Simulation summary

Chevrel-phase Mo<sub>6</sub>BiSe<sub>8</sub>, P<sub>Se</sub> center (4-fold site), 1 in 16 by r²SCAN (remark: doubtful: the cells may differ in a second way, such as a distortion that only some of them made, so their differences needn't come from the stated change) → cell parameter a 9.687 Å, c-axis length 11.77 Å, volume change per atom 1.251 %
MgSc<sub>2</sub>B<sub>6</sub> (space group P6/mmm) by PET-MAD-S 1.6 (machine-learned potential) → cell volume per atom 10 Å³ per atom
Hf<sub>2</sub>FeIn (space group P4/mmm), (110) slab, 4.3 Å film by WC → calculated energy gap 0.0 eV
Sr<sub>6</sub>ZrO<sub>8</sub> (space group Fm-3m) by GGA-PBEsol → G<sub>VRH</sub> 58.51 GPa, polycrystalline Young's modulus (Hill) 145.1 GPa, elastic stiffness constant C<sub>11</sub> 176.7 GPa, elastic stiffness constant C<sub>12</sub> 51.11 GPa, elastic stiffness constant C<sub>44</sub> 55.84 GPa, Poisson's ratio (Hill) 0.240
Li2Ba2PSb (space group P-6m2) by r²SCAN → m<sub>e</sub>* 0.41 m_e
NbFePd₁₄ (space group P4/mmm, no. 123), neutral Vac_Pd defect (site 3 of 5), 32-atom simulation cell by HSE12s (remark: doubtful: the cells may be in different spin or electronic states, so their differences needn't come from the stated change) → DOS near E<sub>F</sub> (about ±0.4 eV) 0.529 states/eV per atom, DOS spin polarization near E<sub>F</sub> -21.92 %, total spin magnetic moment of the cell 9.45 Bohr magnetons, max. atomic spin moment m<sub>s</sub> 3.774 Bohr magnetons
VMnNi<sub>14</sub> (space group P4/mmm), neutral vanadium on the Ni site (site 5 of 5), 32-atom cell, from the pure elements by r²SCAN (remark: doubtful) → formation energy -0.2 eV
Sn<sub>2</sub>SSe<sub>2</sub>Te (space group Imm2), (110) slab, 10.9 Å film by GGA-PBEsol → average nearest-neighbor distance ⟨d<sub>NN</sub>⟩ 2.658 Å, slab thickness between the outermost nuclei 9.434 Å, separation of the closest pair of atoms 2.470 Å
La<sub>3</sub>RhIn<sub>3</sub>Sn<sub>2</sub> (space group P-62m) by r²SCAN → E<sub>form</sub> -0.8 eV/atom
Ni<sub>2</sub>AuIn<sub>4</sub>, film with its surfaces parallel to the (10-11) planes, about 7 Å thick (on the ordered crystal's own axes), with Ag for the outermost In by WC → work function φ 4.1 eV
AgZnIn (space group P3m1) by r²SCAN → DOS near E<sub>F</sub> (about ±0.4 eV) 0.329 states/eV per atom
aluminium tribromide (space group C2/m) by PET-OMat-S+D3(BJ) (machine-learned potential) → cell volume per atom 27 Å³ per atom [measured: AlBr3 (P21/c): volume 33.86 Å³/atom (diffraction)]
Ti<sub>6</sub>CON (space group P4<sub>2</sub>nm) by vdW-DF-C09 (remark: doubtful: it includes the strain energy of another functional's geometry) → E<sub>form</sub> -1.5 eV/atom
Ti<sub>5</sub>Nb<sub>5</sub>Mo<sub>2</sub> (space group C2/m), vanadium-on-Nb substitution (next to 2 Mo, 4 Nb and 8 Ti), 6.67% V by GGA-PBEsol → DOS near E<sub>F</sub> (about ±0.4 eV) 1.437 states/eV per atom
Ta<sub>3</sub>MoSi<sub>2</sub> (space group Fmm2) by rev-vdW-DF2 (remark: doubtful: it includes the strain energy of another functional's geometry) → E<sub>form</sub> -0.5 eV/atom
LaScNi<sub>2</sub>Sn<sub>2</sub> (space group P-3m1), (10-10) slab, 11.5 Å film by PET-OMAD-S (machine-learned potential) → surface energy σ 1.5 J m⁻²
FePt2Ni (space group P4/mmm), Ag substituting for Ni, 1 in 8 by HISS (remark: doubtful: the run may have ended in a false, metastable or unconverged electronic or spin state) → DOS near E<sub>F</sub> (about ±0.4 eV) 0.251 states/eV per atom, DOS spin polarization near E<sub>F</sub> -26.83 %, total spin magnetic moment of the cell 42.23 Bohr magnetons, max. atomic spin moment m<sub>s</sub> 3.760 Bohr magnetons
Rh<sub>2</sub>Co<sub>3</sub>Ni (space group P3m1), (11-20) slab, 3.9 Å film by SevenNet-0 (machine-learned potential) → surface energy σ 2.2 J m⁻²
Y<sub>3</sub>RhIn<sub>2</sub>Al<sub>3</sub> (space group P-62m), (10-10) slab, 12.3 Å film by HSE → calculated energy gap 0.0 eV
KCaClBr<sub>2</sub> (space group Cmcm) by SevenNet-0 (machine-learned potential) → E<sub>form</sub> -2.2 eV/atom
Ba<sub>2</sub>AlGa<sub>3</sub>O<sub>8</sub> (space group P3) by GGA-PBEsol → cell volume per atom 15 Å³ per atom
Mg<sub>3</sub>CdZn<sub>2</sub>O<sub>6</sub> (space group P-4m2), Y<sub>Mg</sub> center (site 2 of 2), 1 in 12 by r2SCAN+rVV10 → calculated widest DOS gap near the Fermi level E<sub>F</sub> 1.332 eV, calculated E<sub>gap</sub> (HOMO-LUMO) 0.000 eV
Pt<sub>3</sub>SSe<sub>2</sub>Te<sub>3</sub> (space group Cm), free-standing 2D crystal, 1 layer by OFR2 (remark: doubtful) → CBM depth below vacuum 4.8 eV
Ru<sub>3</sub>Ni (space group P-6m2), (11-20) slab, 8.0 Å film by HSE (remark: doubtful: it includes the strain energy of another functional's geometry) → surface energy σ 3.3 J m⁻²